First-principles data

AgZn2GaSe4 in I-42m, uniaxial strain ∥ [110]: +2.4%; HSE06; volume: 24.3 Å³ per atom
Sr2Ag2Se3 in C2/m; HSE06; volume: 26.0 Å³ per atom
CuAl in P2/m; HSE06; volume: 13.6 Å³ per atom; vs expt.: CuAl (C2/m): volume 14.03 Å³/atom (diffraction)
ZnGeP2 in P-4m2, (001) biaxial strain, ε = +1%; r2SCAN; volume: 20.1 Å³ per atom; vs expt.: unstrained ZnGeP2 (I-42d): volume 20.05 Å³/atom (diffraction)
ordered LuGaSi0.5Ge1.5O7 in C2/m; SevenNet-0 (machine-learned potential); volume: 10.2 Å³ per atom
HgNi in Pm-3m; PET-OMat-S (machine-learned potential); volume: 15.6 Å³ per atom; vs expt.: HgNi (P4/mmm): volume 13.99 Å³/atom (diffraction)
Hf5Zn in P-62m; r2SCAN+SOC; volume: 20.9 Å³ per atom
Ru5Ni in P4/mmm; PET-OMat-S (machine-learned potential); volume: 13.4 Å³ per atom
Al3Ga2NPAs3 in Cm; r2SCAN0+SOC; volume: 19.3 Å³ per atom
TaCo2B4 in Immm; optB88-vdW; volume: 8.5 Å³ per atom
Y2ZrN3 in C2/m; r2SCAN; volume: 13.6 Å³ per atom
Pt3RhCu2Al6 in I4mm, (001) biaxial strain, ε = -1%; r2SCAN; volume: 13.7 Å³ per atom
Hf2TiRh3 in P4/mmm; r2SCAN+SOC; volume: 16.3 Å³ per atom
CsKZrF6 in P312; PET-MAD-S 1.6 (machine-learned potential); volume: 23.1 Å³ per atom
La2AuCuGe2 in P-6m2; HSE06; volume: 23.1 Å³ per atom
Mg2Y in P6/mmm; vdW-DF-cx; volume: 25.8 Å³ per atom; vs expt.: Mg2Y (P63/mmc): volume 25.47 Å³/atom (diffraction)
Mg4ZnS3Se2 in R3m; PET-OMat-S (machine-learned potential); volume: 24.0 Å³ per atom
CsK2F3 in P-3m1; PBEsol; volume: 21.1 Å³ per atom
Ga3P2As in P3m1; GFN1-xTB (tight binding); volume: 23.0 Å³ per atom
CsHS in R3m; r2SCAN; volume: 31.1 Å³ per atom
ScTiIr2 in Cmmm; mBEEF; volume: 15.5 Å³ per atom
ScW2Al4 in I4/mmm; MS1; volume: 16.5 Å³ per atom
AlP in P42/mnm; BLYP; volume: 23.0 Å³ per atom
PbGe3Si in Imm2, +1.5% uniaxial strain along [010]; HSE06; volume: 25.6 Å³ per atom